At the r²SCAN level, Sb2Al3P5 (I-4m2) (at a pressure of 3 GPa) (remark: without LO-TO splitting) shows a highest Γ-point phonon frequency of 475 1/cm. According to SCAN+rVV10, InAgRbF6 (C2) has a theoretical band gap E_g of 0.00 eV. In experiments on PbHfO3 (Pbam), the volume is 14.10 Å³/atom (100 K, diffraction). At the GGA-PBEsol level, PbHfO3 (R3c) shows a V/N of 14.0 Å^3/atom. According to PET-MAD-S 1.6 (machine-learned potential), In2NSb (R3m) has a V/N of 22.3 Å^3/atom. At the LDA level, SnTiBa2O6 (Fm-3m) shows an E_form of -3.04 eV/atom. At the PET-OMAD-S (machine-learned potential) level, HgTiHf (P4/nmm) shows an E_form of -0.10 eV/atom. According to GGA-PBEsol, Ba3Sr3As4P2 (P-62m) has a V/N of 31.6 Å^3/atom. At the SevenNet-0 (machine-learned potential) level, Zn2Sb2O7 (C2/m) shows a V/N of 15.1 Å^3/atom. At the r²SCAN level, TaAgSe3 (Cmcm) shows an E_form of -0.61 eV/atom. At the MN12-SX level, ZnCdMg2Te4 (Pmm2) (+2.25% [010]/[100] shear strain) shows a theoretical lowest direct bandgap of 2.333 eV. At the LDA level, CsCu3SSe (P3m1) shows an E_form of -0.46 eV/atom. At the r²SCAN level, Mg2SeTe (P3m1) (+4.5% [0001]/[1-100] shear strain) shows a lowest q = 0 optical phonon frequency ν_opt (minus sign if imaginary) of 50.60 1/cm, a mean κ_lat (T = 300 K) of 12.22 W/(m K), a phonon thermal conductivity κ_ph in the plane normal to c at room temperature of 13.07 W/(m K), a phonon thermal conductivity along the c-axis at room temperature of 10.52 W/(m K) and a lattice thermal conductivity (κ_xx + κ_yy + κ_zz)/3 at room temperature with one isotope per element of 12.95 W/(m K). At the HISS level, SnHgCu2S2Se2 (Fmm2) shows a theoretical band gap E_g of 1.11 eV. According to GGA-PBEsol, TiYB4 (Pmma) (superlattice with 2/2 periodicity) has an electron-phonon resistivity at 300 K of 19.0 micro-ohm cm. At the SCAN level, Hg4O2TeS (Cm) shows a N(E) within ~0.4 eV of E_F of 0.155 states/eV per atom. At the r²SCAN level, Ba4As5P7 (P1) shows a maximum phonon frequency at Γ (simulation cell) of 448.8 1/cm and a BaP3–BaAs3 mixing energy (P21/c endmembers as reference) of 18.23 meV per atom. At the GGA-PBEsol level, Al2Be2Si2P3N3 (P1) shows an average electron effective mass of 0.44 m0. At the vdW-DF level, SnMg3Se4 (P4/mmm) shows an E_form of -1.07 eV/atom. According to GGA-PBEsol, TlK2CsCl4 (P2/m) has a compression modulus of 18 GPa. At the GGA-PBEsol level, Rb2YScSe4 (P2/m) (+2.4% uniaxial strain along [001]) shows a V/N of 28.5 Å^3/atom. According to rVV10, Mo2Ta2S7Se (P3m1) has a lowest q = 0 optical phonon frequency ν_opt (minus sign if imaginary) of 14.40 1/cm. According to r²SCAN+rVV10, CoPS4 (C2/m) has an average electron effective mass of 2.09 m0. According to GAM, Zn2CaSeO6 (R3) has an average electron effective mass of 0.36 m0. At the HSE level, SnGeSi (C2/m) ((100) biaxial strain, ε = -1.6%) shows a theoretical band gap E_g of 0.41 eV.